K2AgTaS4 (space group Fddd); HSE; theoretical least direct gap 3.41 eV
DyNiIn (space group P-62m); r²SCAN; density 9.40 g/cm³; energy above competing phases 5 meV/atom; states at Fermi level 0.91 per eV per atom
RuIn₃(212) slab (space group P4₂/mnm); r²SCAN (remark: may be polar); surface energy 1.17 J/m2
ZnTi₄N₃ (space group P6₃/mmc); r²SCAN; spin polarisation of the current, negative for the minority spin 0.00 %; lowest plasma frequency of any direction 2.73 eV; highest plasma frequency of any direction 3.34 eV; resistivity times mean free path 14.8 10⁻¹⁶ Ω m²; resistivity times mean free path, along the best axis 13.0 10⁻¹⁶ Ω m²; resistivity times mean free path, along the worst axis 20.9 10⁻¹⁶ Ω m²
cubic perovskite barium ruthenium trioxide; r²SCAN; largest atomic moment 1.23 μB; magnetisation 0.39 T; size of the spin polarisation at Fermi level 59 %; lead of parallel spins over the best other order 24 meV per magnetic atom; vs measured: saturation moment per atom 0.16 μB (3C cubic perovskite)
Rb₂Te₃ (space group Pnma); HSE; lattice thermal conductivity along a at 300 K by the Boltzmann equation in HSE06 0.35 W/(m K); lattice thermal conductivity along b at 300 K by the Boltzmann equation in HSE06 0.34 W/(m K); lattice thermal conductivity along c at 300 K by the Boltzmann equation in HSE06 0.24 W/(m K); free path beyond which half of the heat is carried at 300 K by the Boltzmann equation in HSE06 5.6 nm; mean lattice thermal conductivity with one isotope of each element at 300 K by the Boltzmann equation in HSE06 0.31 W/(m K); share of the heat-carrying phonons' scattering that is by four-phonon collisions at 300 K by the Boltzmann equation in HSE06 15.9 %
Zr₃Co₂In₃ (space group P6̄2m); r²SCAN; volume 19.1 Å³/atom
Hf₅Sn₃O (space group P6₃/mcm); r²SCAN; bulk modulus 141 GPa
In₄As₃P (space group Pmm2); HSE; theoretical band gap 0.64 eV
V₄Ga₂N (space group I4₁/amd); r²SCAN; bulk modulus 157 GPa
Ba₂Ta₁₅O₃₂ (space group R3̄); r2SCAN, for the best-conducting or the mean polarisation; energy of the lowest plasmon for the best-conducting or the mean polarisation 14.09 eV
AgMg₂GaS₄(211) slab (space group I4̄2m); r²SCAN; surface energy 0.72 J/m2
Li₄Ca₂MgGe₂N₆ (space group C2/m); r²SCAN; shear modulus 82 GPa; Young's modulus 194 GPa
CuMnInSe₃ (space group Cm); HSE; theoretical least direct gap 1.32 eV; theoretical band gap with spin-orbit coupling 1.31 eV
MgRh₃H (space group Pm3̄m); r²SCAN; density 9.34 g/cm³; energy above competing phases 34 meV/atom; cohesive energy 4.32 eV/atom; states at Fermi level 0.48 per eV per atom
wurtzite ZnTe (space group P63mc); HSE; theoretical least direct gap 2.33 eV; theoretical band gap with spin-orbit coupling 2.02 eV; vs measured: ZnTe (P63mc): band gap 2.3 eV (nanostructure, micro-photoluminescence of single nanowires at room temperature)
alpha-quartz GeO2 (space group P3121); the Bethe-Salpeter equation (on r2SCAN's bands, from G0W0's gap); theoretical photon energy of the first bright exciton (counted from G0W0's gap) 6.05 eV
BaHg2Sn2 (space group C2/m), (20-1) surface; r²SCAN; surface energy 0.47 J/m2
ZrNb₃ (space group Immm); phonons alone in r2SCAN, at 300 K; mean free path of electrons at 300 K 1.5 nm; phonon-limited resistivity at 300 K 45.16 μΩ cm; vs measured: Nb0.75Zr0.25 (alloy, Im-3m): resistivity 38 μΩ cm (polycrystal, 273 K, alloy wire)
Na₂Zn₂Si₂O₇ (space group Ama2); HSE; net magnetic moment 0.00 μB/atom
TiW₂(113) slab (space group Fmmm); r²SCAN; surface energy 2.90 J/m2
Y₄CdGa₃ (space group Imm2); r²SCAN; density 5.70 g/cm³; energy above competing phases 35 meV/atom; cohesive energy 3.90 eV/atom; states at Fermi level 0.56 per eV per atom
Zr₃GeO(010) slab (space group Cmcm); r²SCAN; work function 3.51 eV
Ba₂Y₂Zn₈O₁₃ (space group P1); HSE; theoretical least direct gap 3.26 eV; theoretical band gap with spin-orbit coupling 3.26 eV